DFT results

MnPdAs (space group P-62m) was studied in PBE, where its magnetic moment equals 1.29 μ_B/atom.

Within PBEsol, Mn3WP2As2 (space group Pm, No. 6) (+2.4% biaxial strain in the (001) plane) is found to have a magnetic moment of 0.71 μ_B/atom.

Within LAK, Ni3Fe (space group R-3m, No. 166) (+3% biaxial strain in the (0001) plane) is found to have a magnetic moment of 1.30 μ_B/atom. In experiments on unstrained Ni3Fe (Cu3Au type, Pm-3m), the saturation moment per atom is 1.2 μB (ordered, approximate).

Bi2Fe4O9 (space group P21/c) was studied in PBE+U, where its magnetic moment equals 0.00 μ_B/atom.

Within PBE, infinite-layer SrFeO2 is found to have a magnetic moment of 0.78 μ_B/atom.

Within PBE, TiBiFe2O6 (space group R3, No. 146) (remark: not the ground state) is found to have a magnetic moment of 0.90 μ_B/atom.

Within PBE+U, Fe5O2F8 (space group P21, No. 4) is found to have a magnetic moment of 0.00 μ_B/atom.

La2FeAlO6 (space group Fm-3m, No. 225) was studied in PBEsol (remark: doubtful: the run may have ended in a false, metastable or unconverged electronic or spin state), where its magnetic moment equals 0.50 μ_B/atom.

W3VS8 (space group P-6m2, No. 187) (-0.75% biaxial strain in the (0001) plane) was studied in PBE+D3(BJ), where its magnetic moment equals 0.06 μ_B/atom.

A two-dimensional crystal of CoPd5Br2 (on the lattice of CoPd5I2) was studied in r2SCAN, where its magnetic moment equals 0.49 μ_B/atom.

potassium hexafluoromanganate(IV) (space group Fm-3m, No. 225) was studied in r2SCAN, where its magnetic moment equals 0.33 μ_B/atom.

TiVO3 (space group R-3, No. 148) (+2% biaxial strain in the (0001) plane) was studied in PBE (remark: not the ground state), where its magnetic moment equals 0.30 μ_B/atom.

Within PBE+D2, lithium iron phosphate (space group Fdd2, No. 43) is found to have a magnetic moment of 0.57 μ_B/atom. Measurements on LiFePO4 (orthorhombic olivine, Pnma) find a saturation moment per atom of 0.6286 μB (single crystal, in a saturating field, 5 K, pulsed-field magnetization).

MnFe3 (space group Cmmm, No. 65) was studied in RPBE, where its magnetic moment equals 1.85 μ_B/atom.

Within PBEsol, PtFeCoNi (space group Pmm2, No. 25) (on the lattice of MnFeCoNi) is found to have a magnetic moment of 1.15 μ_B/atom. In experiments on unstrained Fe0.25Co0.25Ni0.25Pt0.25 (alloy, Fm-3m), the saturation moment per atom is 1.456 μB (50 K, isothermal magnetization curve).

Within PW91, Mn3FePt12 (space group P4/mmm, No. 123) is found to have a magnetic moment of 1.06 μ_B/atom.

Within r2SCAN, CoAg (space group R-3m, No. 166) (+2.25% uniaxial strain along [0001]) is found to have a magnetic moment of 0.93 μ_B/atom.

Rb3Mn2F9 (space group P63/mmc, No. 194) was studied in PBE+U, where its magnetic moment equals 0.57 μ_B/atom.

Within PBEsol, MnFePtCo5 (space group Pmmm, No. 47) (-1% uniaxial strain along [010]) is found to have a magnetic moment of 1.74 μ_B/atom.

Within r2SCAN, PtNi5 (space group P-3m1, No. 164) is found to have a magnetic moment of 0.64 μ_B/atom.

Within PBE, manganese (space group Im-3m, No. 229) (remark: not the ground state) is found to have a magnetic moment of 0.91 μ_B/atom.

SrTi2HfO6 (space group R32) (at 1.5 GPa) was studied in PBE, where its magnetic moment equals 0.15 μ_B/atom.

Ba2CrGaO5 (space group Imma, No. 74) was studied in r2SCAN, where its magnetic moment equals 0.00 μ_B/atom.

Zr4Mo5Fe3 (space group C2/m, No. 12) (+1% uniaxial strain along [010]) was studied in PBE, where its magnetic moment equals 0.34 μ_B/atom.

gadolinium chloride (space group P63/m, No. 176) (+2% uniaxial strain along [0001]) was studied in LDA, where its magnetic moment equals 1.75 μ_B/atom. Experimentally, unstrained GdCl3 (P63/m) has a saturation moment per atom of 1.75 μB.

AuFeOSe (space group Cmme) was studied in HSE06, where its magnetic moment equals 0.07 μ_B/atom.

Mn2IrCo (space group C2/m, No. 12) (+3% biaxial strain in the (001) plane) was studied in PBEsol (remark: not the ground state; doubtful), where its magnetic moment equals 0.43 μ_B/atom.

Al2RuFeO6 (space group C2/m, No. 12) was studied in SCAN, where its magnetic moment equals 0.64 μ_B/atom.

Within PBE+D3(BJ), VSnTe4 (space group P-3m1, No. 164) is found to have a magnetic moment of 0.23 μ_B/atom.

Within r2SCAN, Mn3Co3Sn2 (space group Amm2) (-2% biaxial strain in the (001) plane) is found to have a magnetic moment of 2.01 μ_B/atom.

La3FeAl2O9 (space group P4/mmm) was studied in LDA, where its magnetic moment equals 0.16 μ_B/atom.

CoNiCuSn (space group P21/m) (+1.5% uniaxial strain along [001]) was studied in PBE, where its magnetic moment equals 0.32 μ_B/atom.